Simulation summary

Within PBEsol+SOC, L12 FeNi3 is found to have a density of states within about 0.4 eV of the Fermi level of 0.905 states/eV per atom, a largest spin moment on one atom of 2.858 μB and a largest orbital moment on one atom, in size of 0.057 μB. Experiment gives it an ordered moment of 3.1 μB (single crystal, for Fe, 300 K, atomically ordered, neutron scattering).

Within MS0, Sc substituting for Ca (ScCa) in CaO4Ti2 (Cmcm) (1/6 substitution) is found to have a density of states within about 0.4 eV of the Fermi level of 0.411 states/eV per atom.

Within r2SCAN, Pb14Pd5Pt (I4mm) is found to have a density of states within about 0.4 eV of the Fermi level of 0.482 states/eV per atom.

Pb substituting for Ti (PbTi) (site 3 of 5) in C2Cr2N5Ti5 (R3m) (doped with 20% lead) was studied in PBEsol, where its density of states within about 0.4 eV of the Fermi level equals 0.385 states/eV per atom, its spin polarisation near the Fermi level equals 22.50 %, its net spin moment of the cell equals 4.25 μB and its largest spin moment on one atom equals 2.154 μB.

Within MS-PBEl, Au substituting for Ag (AuAg) (site 2 of 3) in Ag5Pd3 (Cmmm) (1/20 substitution) is found to have a density of states within about 0.4 eV of the Fermi level of 0.451 states/eV per atom.

AuCu4In (F-43m) was studied in WC, where its density of states within about 0.4 eV of the Fermi level equals 0.335 states/eV per atom.

Within HSE06, neutral Hf on the Zr site (HfZr) in ordered Hf0.5Zr0.5Ni2 (F-43m) (supercell of 24 atoms) is found to have a density of states within about 0.4 eV of the Fermi level of 0.503 states/eV per atom.

Within HSE06, a neutral La monovacancy (VLa) in Ir3La2NiP4 (P-4m2) (supercell of 40 atoms) is found to have a density of states within about 0.4 eV of the Fermi level of 0.364 states/eV per atom.

Within r2SCAN, cubic spinel MgO4V2 (remark: not the ground state) is found to have a density of states within about 0.4 eV of the Fermi level of 0.512 states/eV per atom, a spin polarisation near the Fermi level of 99.58 % and a largest spin moment on one atom of 1.850 μB. In experiments on it, the ordered moment is 0.47 μB (for V, the component along c, at a low temperature, by neutron diffraction, on a single crystal).

Co8NiZr3 (Cm) was studied in BEEF-vdW, where its density of states within about 0.4 eV of the Fermi level equals 1.319 states/eV per atom, its spin polarisation near the Fermi level equals -50.06 % and its largest spin moment on one atom equals 1.336 μB.

Within HSEsol, ordered Sn0.4Ge0.6 (I4_1) is found to have a density of states within about 0.4 eV of the Fermi level of 0.028 states/eV per atom.

Within r2SCAN, As substituting for Sb in Sc3Sb2Te (C2/m) (1 in 10) is found to have a density of states within about 0.4 eV of the Fermi level of 0.402 states/eV per atom.

WC-type SeZr (P-6m2) was studied in r2SCAN+rVV10, where its density of states within about 0.4 eV of the Fermi level equals 0.144 states/eV per atom.

Within r2SCAN, neutral Zr on the Sn site (ZrSn) (site 3 of 5) in Ni5ScSn5Zr4 (R3m) (supercell of 45 atoms) (remark: doubtful: the average over energy may be far from the value at the Fermi level itself, and can even change the other way) is found to have a density of states within about 0.4 eV of the Fermi level of 0.399 states/eV per atom.

As3BiGa3In (Cm) was studied in WC, where its density of states within about 0.4 eV of the Fermi level equals 0.161 states/eV per atom.

Within vdW-DF2, Ag substituting for Pt (AgPt) in Ir2Pt (P-3m1) (1/9 substitution) is found to have a density of states within about 0.4 eV of the Fermi level of 1.157 states/eV per atom.